{"formula": "monoclinic niobium molybdenum nitride NbMo3N4", "sg": "P2/m, monoclinic", "xc": "LDA", "volume [Å³ per atom]": 9.9}
{"formula": "tetragonal tin silicide SnSi11", "sg": "P-4m2, tetragonal", "case": "+2% (001) biaxial strain", "xc": "r2SCAN", "remark": "without LO-TO splitting", "highest zone-center phonon [cm⁻¹]": 490}
{"formula": "cubic intermetallic ZrNi4In", "sg": "F-43m, cubic", "xc": "PBEsol", "density of states within about 0.2 eV of the Fermi level [states/eV per atom]": 0.855}
{"formula": "monoclinic manganese cobalt zinc oxide Mn9Co2ZnO16", "sg": "C2, monoclinic", "xc": "PBE+U", "largest spin moment on one atom [μB]": 4.550}
{"formula": "monoclinic intermetallic MnFe4Pt2Ni3", "sg": "Pm, monoclinic", "case": "+0.5% axial strain in the [010] direction", "xc": "PBE", "volume [Å³ per atom]": 12.7}
{"formula": "rock-salt ScSb", "sg": "Fm-3m", "case": "-1% uniaxial strain along [001]", "xc": "LDA", "lowest optical phonon at the zone centre (negative if imaginary) [cm⁻¹]": 226.5}
{"formula": "3R-MoTe2", "sg": "R3m", "case": "at 1 GPa", "xc": "rev-vdW-DF2", "enthalpy relative to the trigonal prismatic (2H) structure [meV/atom]": 3.79}
{"formula": "hexagonal N2 Si1 Zn1", "sg": "P-6m2, hexagonal", "xc": "PBE", "shear modulus (Hill average) [GPa]": 58.28, "Young's modulus (Hill average) [GPa]": 157.8, "elastic constant C11 [GPa]": 245.2, "elastic constant C12 [GPa]": 186.1, "elastic constant C13 [GPa]": 134.9, "elastic constant C33 [GPa]": 231.1}
{"formula": "monoclinic As4 O1 Se1", "sg": "Pc, monoclinic", "case": "external pressure of 2 GPa", "xc": "rev-vdW-DF2", "density of states within about 0.4 eV of the Fermi level [states/eV per atom]": 0.326}
{"formula": "monoclinic magnesium tin hafnium oxide Mg2Sn2HfO8", "sg": "C2/m, monoclinic", "xc": "PBE", "remark": "doubtful", "hole mass (harmonic mean over directions) [m_e]": 2.148}
{"formula": "tetragonal ordered Ba1.5Sr1.5GeS", "sg": "P-4m2, tetragonal", "xc": "PET-OMat-S (machine-learned potential)", "formation energy [eV per atom]": -0.84}
{"formula": "tetragonal ordered Ba0.5Sr0.5MnO3", "sg": "P4/mmm, tetragonal", "xc": "rSCAN", "remark": "not the ground state", "magnetic moment [μB per atom]": 0.62}
{"formula": "monoclinic ordered MgS0.25Se0.75", "sg": "Pm, monoclinic", "xc": "SevenNet-0 (machine-learned potential)", "volume [Å³ per atom]": 26.0}
{"formula": "cubic intermetallic TaAg3", "sg": "Pm-3m, cubic", "case": "at the lattice parameters of TaIr3", "xc": "PBE", "lowest optical phonon at the zone centre (negative if imaginary) [cm⁻¹]": 124.8}
{"formula": "LaMnGa2", "sg": "P4/mmm", "xc": "PBEsol", "magnetic moment [μB per atom]": 0.78}
{"formula": "cubic ordered InSe0.75S0.25", "sg": "Pm-3m, cubic", "case": "+3% axial strain along [111] at fixed cross-section", "xc": "PBEsol", "density of states within about 0.2 eV of the Fermi level [states/eV per atom]": 0.515, "uniaxial stress, positive in tension [GPa]": 2.191}
{"formula": "orthorhombic Al1 Bi1 Ga1 P1", "sg": "Pmm2, orthorhombic", "xc": "r²SCAN0", "calculated band gap [eV]": 0.96}
{"formula": "Ca2FeVO6", "sg": "C2/m", "xc": "r2SCAN", "magnetic moment [μB per atom]": 0.00}
{"formula": "trigonal S2 Se2 Sn1 V1", "sg": "P3m1, trigonal", "case": "+2.25% (0001) biaxial strain", "xc": "PBE+D3(BJ)", "density of states within about 0.2 eV of the Fermi level [states/eV per atom]": 0.334, "spin polarisation near the Fermi level [%]": 79.55, "largest spin moment on one atom [μB]": 1.193, "energy relative to the unstrained cell [meV/atom]": 9.093, "mean in-plane stress, positive in tension [GPa]": 2.908}
{"formula": "monoclinic As5 In6 P1", "sg": "Cm, monoclinic", "case": "-1.5% (100) biaxial strain", "xc": "PBEsol", "volume [Å³ per atom]": 27.3}
{"formula": "trigonal Pb1 Se3 Te3 Zn5", "sg": "P3m1, trigonal", "xc": "PET-OMAD-S+D3(BJ) (machine-learned potential)", "volume [Å³ per atom]": 26.2}
{"formula": "orthorhombic O4 Se1 Sn1", "sg": "Pnma, orthorhombic", "xc": "PBEsol", "density [g/cm³]": 4.677, "mean distance to the nearest neighbour [Å]": 1.757, "lattice constant a [Å]": 8.893, "lattice constant b [Å]": 5.694, "lattice constant c [Å]": 7.339, "mean distance from the Se site to its 4 nearest neighbours [Å]": 1.663}
{"formula": "tetragonal sodium bismuth sulfide NaBiS2", "sg": "I41/amd, tetragonal", "experiment": "NaBiS2 (alloy, Fm-3m): band gap = 1.4 eV (nanostructure, optical absorption)", "xc": "HSE06+D3(BJ)", "calculated smallest direct gap [eV]": 1.326}
{"formula": "hafnium selenide HfSe2", "case": "two-dimensional (2D) nanosheet", "xc": "HSE06", "ionization energy [eV]": 5.95}